Calculated properties

r2SCAN+U+rVV10 run on Cr2 Cu1 Ni1 O8 (C2/m) finished: E_f = -1.44 eV/atom
r2SCAN+rVV10 run on Bi1 Mg1 Se4 Y1 (P2/m) finished: cell volume per atom = 26.1 Å³/atom
BEEF-vdW, on RPBE's structures run on Ta2GaC MAX phase (P63/mmc), (10-10) surface, slab: large finished: energy of adsorption Ead of hydrogen at the BEEF-vdW level = -0.10 eV
r2SCAN run on (110) Cs1 Cu1 O2 surface (Cmcm) finished: electron affinity at the semilocal level = 2.06 eV, ionisation energy I at the semilocal level = 3.41 eV
r2SCAN run on O1 Ti2 Zr1 (Cmmm) finished: volumetric mass density = 5.69 g/cc, E_compound − E_competing phases = -33 meV/atom, cohesive energy Ec = 6.03 eV/atom, density of states at the Fermi energy = 0.57 per eV per atom
r2SCAN run on Co1 Pt2 Ti1 (P4/mmm), La at infinite dilution finished: heat of solution of lanthanum on the titanium sublattice = 0.44 eV, heat of solution of lanthanum on the titanium sublattice at the solubility limit = 2.69 eV, relaxation volume of La on the Ti site = 15.1 Å3
HSE06 run on Ga1 O6 Y3 (Ia-3) finished: calculated band-gap energy = 3.48 eV [measured: Ga1 O6 Y3 (Cmc21): band gap = 5.49 eV (powder, UV-visible absorption)]
the study of adsorption in HSE06+D4 (starting from r2SCAN's structures) run on (001) Ca1 Cu6 Ge2 surface (P4/mmm) finished: COOH adsorption energy (HSE06+D4) = -1.55 eV, E_ads(COOH) − E_ads(HCOO) (HSE06+D4) = 1.84 eV, HCOO adsorption energy (HSE06+D4) = -3.39 eV